Simulation summary

Experiment gives unstrained C6H18N8O6S2 (P-1) a volume of 9.19 Å³/atom (100 K, diffraction).
Task: estimate the SevenNet-0+D3(BJ) (machine-learned potential) result for triclinic C$_{6}$H$_{18}$N$_{8}$O$_{6}$S$_{2}$ (P-1) ((001) biaxial strain, ε = -3.6%).
Answer: V/N 9 Å^3/atom

Q: What does MACE-MPA-0 (machine-learned potential) give for trigonal GaNiCo$_{8}$Ti$_{2}$ (P3m1)?
A: The bulk modulus K is 184 GPa.

Q: What does DFT-PBEsol give for tetragonal LiNa$_{2}$SbSe$_{4}$ (I-4)?
A: The lattice parameter a is 7.301 angstrom, the crystallographic density D$_{x}$ is 3.828 g/cm^3 and the nearest-neighbor distance averaged over all atoms is 2.650 angstrom.

Q: What does mBEEF give for orthorhombic FeMnNi$_{2}$ (Pmmm) (remark: doubtful: it includes the strain energy of another functional's geometry)?
A: The formation energy is -0.1 eV per atom.

Q: What does DFT-PBEsol give for TiVFeCo (F-43m) (+1.6% biaxial strain in the (001) plane)?
A: The density of states N(E) averaged over approximately E$_{F}$ ± 0.2 eV is 0.976 states/eV per atom, the mean carrier speed at the Fermi energy is 2.270 10⁵ m/s, the spin polarisation near the Fermi level is 56.48 %, the maximum local spin moment is 1.041 Bohr magnetons, the ΔE vs. the undeformed cell is 4.758 meV atom⁻¹ and the mean biaxial stress (tension positive) is 4.333 GPa.

Q: What does PET-OMat-S (machine-learned potential) give for orthorhombic CdZnCa$_{2}$Ba$_{2}$ (Amm2) (remark: without LO-TO splitting)?
A: The top zone-centre optical mode is 154 1/cm.

Q: What does DFT (LDA) give for orthorhombic Sc$_{4}$Te$_{3}$Se (Cmmm) (ordered Imma structure with 42% unlike-atom pairs)?
A: The density of states N(E) averaged over approximately E$_{F}$ ± 0.4 eV is 0.653 states/eV per atom.

Task: estimate the r2SCAN+rVV10 result for TiBr2Cl (Ama2).
Answer: lattice parameter a 5.816 angstrom, lattice parameter b 6.544 angstrom, c lattice constant 11.17 angstrom, crystallographic density D$_{x}$ 3.797 g/cm^3 and nearest-neighbor distance averaged over all atoms 2.483 angstrom